Simulation summary

A neutral N interstitial in Rh (Fm-3m) (27-atom cell, from the pure elements) was studied in SevenNet-l3i5 (machine-learned potential), where its E_form equals 1.74 eV. tetragonal BiIn (P4/nmm, no. 129) was studied in MACE-MPA-0 (machine-learned potential), where its volume equals 31.8 A^3/atom. Experimentally, it has a volume of 29.88 Å³/atom (diffraction). The (010) facet of orthorhombic ordered Sn0.5Ge0.5N (Ima2, no. 46) (3.9 Å slab) was studied in PBE0@PBE, where its theoretical energy gap equals 2.61 eV. The (11-20) surface of delta-WN (P-6m2) (5.7 Å film) was studied in PBEsol, where its mean nearest-neighbor separation equals 2.090 angstrom, its film thickness measured between the outermost atomic centers equals 4.098 angstrom and its shortest interatomic distance equals 2.069 angstrom. tetragonal SiC3 (P-4m2, no. 115) was studied in MEAM (force field), where its bulk modulus B0 equals 179 GPa. rhombohedral AlVO3 (R-3, no. 148) was studied in AM05, where its net magnetization equals 0.40 μB/atom. Within PBE, a film, in (100) orientation, of IrTiO4 (~10 Å slab cut parallel to the {110} planes of the tetragonal parent structure) is found to have a density of states within about 0.2 eV of the Fermi energy of 0.612 states/eV per atom. Within rev-vdW-DF2, an atomically thin sheet of trigonal ScGe2SbSe5 (P3m1, no. 156) (1-layer-thick film) is found to have a mean nearest-neighbor separation of 2.753 angstrom, a height difference Δz between the highest and lowest atoms of 13.11 angstrom and a lattice constant a of 3.958 angstrom. rhombohedral InTe (R3m, no. 160) was studied in PBE+D3(BJ), where its volume equals 35.2 A^3/atom. When InTe (Fm-3m) is measured, the volume is 29.22 Å³/atom (diffraction). Within rev-vdW-DF2, a sheet of Ge2Sb2S5 (P-3m1) (2 layers) is found to have an IP of 5.59 eV. The (100) facet of monoclinic Sc4O3Se2S (C2, no. 5) (13.2 Å slab) was studied in LDA (remark: doubtful: it includes the strain energy of another functional's geometry), where its surface energy γ equals 0.01 J/m2. Within PBEsol, the (100) facet of orthorhombic GaPd2Sb (Pmn2_1, no. 31) (3.7 Å slab) is found to have an E_vac − EF of 4.51 eV. Within PBE, the (111) facet of cubic Pt3V (Pm-3m, no. 221) (6.7 Å slab) is found to have a net magnetization of 0.26 μB/atom. Within SCAN, Sn_I in trigonal LiIO3 (P3, no. 143) (on 1 of 6 sublattice sites) is found to have a M_tot per cell of 1 μB and a largest atomic spin magnetic moment of 0.184 μB. Y2Sc6AlInN10 (P1) was studied in PET-OMAD-S (machine-learned potential), where its volume equals 11.7 A^3/atom. Within PBE, the (11-20) facet of trigonal Al2GaSb3 (P3m1, no. 156) (6.5 Å slab) (remark: doubtful) is found to have an E_vac − EF of 4.63 eV.